{"compound": "Nb₂O₈VW", "space_group": "C2/m", "system": "biaxial ε∥ = +0.8%, (100) plane", "method": "PBE", "remark": "not the ground state", "lattice constant a [Å]": 9.621, "lattice constant b [Å]": 5.903, "lattice constant c [Å]": 4.880, "density [g/cm³]": 6.575, "mean distance to the nearest neighbour [Å]": 1.994, "shortest distance from O to its first shell of neighbours [Å]": 1.967}
{"compound": "GaInO₆Zn₃", "space_group": "R3m", "method": "PBEsol", "lattice constant a [Å]": 3.294, "lattice constant c [Å]": 41.47, "density [g/cm³]": 6.096, "mean distance to the nearest neighbour [Å]": 1.975, "shortest distance from In to its first shell of neighbours [Å]": 2.188, "longest distance from In to its first shell of neighbours [Å]": 2.192}
{"compound": "Lu₄MgPd₂Zn", "space_group": "R3̄m", "method": "PBE", "lattice constant a [Å]": 4.957, "lattice constant c [Å]": 24.35, "density [g/cm³]": 9.637, "mean distance to the nearest neighbour [Å]": 2.976, "shortest distance from Mg to its first shell of neighbours [Å]": 3.075, "longest distance from Mg to its first shell of neighbours [Å]": 3.426}
{"compound": "ordered Ga₀.₂₅Al₀.₇₅N", "space_group": "P4̄m2", "system": "biaxial ε∥ = -3.6%, (110) plane", "method": "r²SCAN", "lattice constant a [Å]": 3.116, "lattice constant c [Å]": 8.471, "density [g/cm³]": 4.184, "mean distance to the nearest neighbour [Å]": 1.876, "shortest distance from Al to its first shell of neighbours [Å]": 1.866, "longest distance from Al to its first shell of neighbours [Å]": 1.874}
{"compound": "Heusler Ni2MnSn", "space_group": "Fm-3m", "system": "+1.6% biaxial strain in the (111) plane", "method": "PBEsol", "lattice constant a [Å]": 6.004, "density [g/cm³]": 8.936, "mean distance to the nearest neighbour [Å]": 2.548, "shortest distance from Sn to its first shell of neighbours [Å]": 2.570, "longest distance from Sn to its first shell of neighbours [Å]": 2.610, "strain normal to the (111) plane [%]": -0.990, "experiment": "unstrained Ni2MnSn (L21, Fm-3m): a = 6.053 Å (298 K)"}
{"compound": "GaGd₃O₆", "space_group": "Cmc2₁", "method": "PBE+U", "lattice constant a [Å]": 9.072, "lattice constant b [Å]": 11.38, "lattice constant c [Å]": 5.528, "experiment": "a = 8.993, b = 11.281, c = 5.481 Å (293 K, diffraction, on the paper's own axes)"}
{"compound": "HfSiO4", "space_group": "I41md", "method": "r²SCAN", "lattice constant a [Å]": 6.382, "lattice constant c [Å]": 5.961, "density [g/cm³]": 7.403, "mean distance to the nearest neighbour [Å]": 1.804, "shortest distance from Si to its first shell of neighbours [Å]": 1.728, "longest distance from Si to its first shell of neighbours [Å]": 1.976, "experiment": "HfSiO4 (hafnon, zircon type, I41/amd): density 7 g/cm³"}
{"compound": "BGaP₂", "space_group": "R3m", "system": "biaxial ε∥ = -0.8%, (0001) plane", "method": "PBE", "lattice constant a [Å]": 3.517, "lattice constant c [Å]": 17.78, "density [g/cm³]": 3.727, "mean distance to the nearest neighbour [Å]": 2.078, "shortest distance from Ga to its first shell of neighbours [Å]": 2.260, "longest distance from Ga to its first shell of neighbours [Å]": 2.358}